Computed values

Q: What does DFT-LDA give for SrBaZr2O6 [I-42m] (remark: doubtful: it includes the strain energy of another functional's geometry)?
A: The formation energy is -3.7 eV per atom.

Q: What does rev-vdW-DF2 give for FeSe (iron selenide) [P63mc]?
A: The volume is 16 Å³ per atom.
As measured, FeSe (P4/nmm) has a volume of 19.66 Å³/atom (295 K, diffraction).

Q: What does DFT (PBEsol) give for Cd3ZnS2Se2 [Pm] (-2.4% biaxial strain in the (001) plane)?
A: The lattice constant a is 6.984 Å, the lattice constant b is 4.029 Å, the lattice constant c is 7.296 Å, the density is 5.337 g/cm³, the mean distance to the nearest neighbour is 2.435 Å and the shortest distance from S to its first shell of neighbours is 2.312 Å.

Q: What does DFT-LDA give for ZnCd3Se4 [I-42m] (-0.8% uniaxial strain along [110])?
A: The volume is 23 Å³ per atom.

Q: What does PBE+D3 give for InAs (indium arsenide) (+3.6% shear strain between [001] and [110])?
A: The energy relative to the unstrained cell is 3.826 meV/atom and the shear stress is 1.193 GPa.

Q: What does r2SCAN meta-GGA give for tetragonal PbTiO3 [P4mm] (at 4 GPa)?
A: The hole mass (harmonic mean over directions) is 0.476 m_e.

Task: estimate the DFT-LDA result for Sc2InN3 [P-3m1].
Answer: volume 11 Å³ per atom

Q: What does DFT-LDA give for Bi3SbSe3Te3 [Cm] (+2% biaxial strain in the (001) plane)?
A: The energy relative to the unstrained cell is 4.481 meV/atom and the mean in-plane stress, positive in tension is 1.159 GPa.

Q: What does r2SCAN+rVV10 give for WRe3S3Se5 [Pm]?
A: The density of states within about 0.4 eV of the Fermi level is 0.335 states/eV per atom.

Task: estimate the DFT (PBE) result for a 2D form of In6Se5S (+2% biaxial strain in its plane) (remark: doubtful).
Answer: electron affinity 4.8 eV

Q: What does revPBE give for Pb3ZrHfSnO9 [Pm] (remark: doubtful)?
A: The mean electron effective mass is 0.39 electron masses.

Q: What does DFT (PBEsol) give for HgZnSe2 [P3m1] (+1.5% shear strain between [11-20] and [1-100])?
A: The mean distance to the nearest neighbour is 2.501 Å, the shortest distance from Se to its first shell of neighbours is 2.442 Å and the longest distance from Se to its first shell of neighbours is 2.628 Å.

Task: estimate the PBE+SOC result for Ga2AlSbAs2 [P3m1] (remark: doubtful: it includes the strain energy of another functional's geometry).
Answer: formation energy -0.3 eV per atom

Q: What does DFT (PBE) give for Pt3Fe2Ni5 [P4/mmm]?
A: The volume is 13 Å³ per atom.

Task: estimate the DFT (PBE) result for Sc2YAlN4 [Cm] (remark: without LO-TO splitting).
Answer: highest zone-center phonon frequency 629 cm⁻¹

Task: estimate the HSE06@PBE result for CaCO3 (calcium carbonate) [Pnma] (+1.6% biaxial strain in the (001) plane, other dimensions held).
Answer: theoretical band gap 7.0 eV

Q: What does EAM (force field) give for Fe2Pt3Pd3 [P4mm]?
A: The lowest optical phonon at the zone centre (negative if imaginary) is 88.87 cm⁻¹.

Task: estimate the DFT (PBE) result for Sc2AlN3 [I4/mmm] (remark: doubtful).
Answer: lowest optical phonon at the zone centre (negative if imaginary) 74.92 cm⁻¹

Task: estimate the DFT (PBE) result for Rb2FBr [P4/mbm] (+1% uniaxial strain along [100]).
Answer: energy relative to the unstrained cell 0.251 meV/atom and uniaxial stress, positive in tension 0.234 GPa

Q: What does MS2 give for NbSi4CGe4 [R3m]?
A: The theoretical band gap is 0.0 eV.

Q: What does DFT (PBEsol) give for W3MoC4 [Imm2]?
A: The volume is 10 Å³ per atom.

Task: estimate the Stillinger-Weber (force field) result for HgZn4S5 [R3m] (+0.5% uniaxial strain along [1-100]).
Answer: energy relative to the unstrained cell 0.111 meV/atom and uniaxial stress, positive in tension 0.343 GPa

Task: estimate the DFT (PBE) result for Hf4Al2CN [P-3m1] (-1.6% biaxial strain in the (0001) plane).
Answer: lattice constant a 3.190 Å, lattice constant c 14.49 Å, density 10.33 g/cm³, mean distance to the nearest neighbour 2.423 Å, shortest distance from Al to its first shell of neighbours 2.959 Å and longest distance from Al to its first shell of neighbours 3.190 Å

Task: estimate the DFT (PBEsol) result for a sheet of Sn2CrWTe6 (on the lattice of Ge2CrWTe6).
Answer: density of states within about 0.2 eV of the Fermi level 0.677 states/eV per atom, spin polarisation near the Fermi level -8.51 % and largest spin moment on one atom 2.879 μB

Task: estimate the DFT-LDA result for Be12Pt [I4/mmm] (+2.25% uniaxial strain along [001]).
Answer: volume 8 Å³ per atom

Q: What does HSE06 hybrid DFT give for a 2D form of ZrSn2Te6?
A: The theoretical band gap is 0.0 eV.

Q: What does MACE-MPA-0 (machine-learned potential) give for Fe3SnGe [R3m]?
A: The shear modulus (Hill average) is 42.98 GPa, the Young's modulus (Hill average) is 110.8 GPa, the elastic constant C11 is 172.2 GPa, the elastic constant C12 is 84.53 GPa, the elastic constant C13 is 32.12 GPa and the elastic constant C33 is 154.2 GPa.

Task: estimate the r2SCAN meta-GGA result for InAuAlAs3 [Cm].
Answer: volume 25 Å³ per atom

Task: estimate the r2SCAN+D3(BJ) result for B4N3P [P-6m2].
Answer: formation energy -0.3 eV per atom

Task: estimate the DFT (PBEsol) result for Mg3ScGaO6 [R3m] (+2.25% shear strain between [1-100] and [0001]).
Answer: hole mass (harmonic mean over directions) 1.211 m_e, energy relative to the unstrained cell 1.019 meV/atom and shear stress 1.251 GPa

Q: What does HSE06@PBE give for vacancy-ordered double perovskite potassium hexabromoplatinate(IV) [Fm-3m] (+3% biaxial strain in the (001) plane)?
A: The theoretical smallest direct gap is 1.833 eV.

Q: What does PBE+D3(BJ) give for 1T-hafnium disulfide?
A: The lattice constant a is 3.605 Å, the lattice constant c is 5.747 Å, the density is 6.229 g/cm³, the mean distance to the nearest neighbour is 2.541 Å and the shortest distance from Hf to another atom is 2.541 Å.
Experiment gives it a = 3.622, c = 5.88 Å (C6) and a density of 6.03 g/cm³.